compound  space group  system  method  result  measured
B2 N1 P1  P3m1  +0.75% (0001) biaxial strain  PBE  calculated smallest direct gap 0.877 eV  -
NiAs-type SnCu  P63/mmc  -  PBE+D3(BJ)+SOC  volume 18 Å³ per atom  volume = 19.33 Å³/atom (diffraction)